Simulation summary

half-Heusler ScNiBi / DFT (PBE) / average volume per atom 20.3 A^3/atom
GaAlO3 (space group Cm, #8), ε = +2% along [001], all other strain components zero / DFT (PBEsol) / average nearest-neighbor distance 1.838 Å / shortest bond length from Ga to its first coordination sphere 1.828 Å / maximum first-shell Ga–neighbour separation r_max 2.062 Å
InAl3P2As2 (space group R3m, #160), biaxial ε_∥ = -2.25%, (0001) plane / DFT (PBE) / electron effective mass m* 0.33 mₑ
NaLiNb2O6 (space group R3) / WC / average volume per atom 11.4 A^3/atom
KNi2In9 (space group P6/mmm, #191), biaxial ε_∥ = +1%, (11-20) plane / DFT (PBE) / density of states within about 0.4 eV of the Fermi energy 0.341 states/eV per atom
TiCrMoN3 (space group P3m1, #156), at 6 gigapascals / LAK / total magnetic moment per atom 0.38 μB/atom
Ni3S2 (space group R32, #155) / DFT (PBEsol) / average volume per atom 12.8 A^3/atom; vs measured: volume = 13.60 Å³/atom (diffraction)
rutile TiO2 (space group P42/mnm, #136), +1% [100] uniaxial strain / GFN1-xTB (tight binding) / strain energy per atom 0.392 meV atom⁻¹ / uniaxial tensile stress (negative in compression) 1.361 GPa
Li6VCr2F18 (space group P-3m1, #164) / r2SCAN meta-GGA / largest atomic spin magnetic moment 2.070 Bohr magnetons
SbBN2 (space group Pmmn, #59) / rev-vdW-DF2 / lattice parameter a 2.716 Å / b-axis lattice constant 4.743 Å / cell parameter along the c axis 7.244 Å / crystallographic density D_x 5.716 g/cm^3 / average nearest-neighbor distance 1.638 Å / shortest bond length from B to its first coordination sphere 1.470 Å
VOF (space group P21/c) / DFT-LDA / ΔE_f -2.70 eV atom⁻¹
TiMoN (space group C2, #5) / SevenNet-l3i5 (machine-learned potential) / bulk modulus K 220 GPa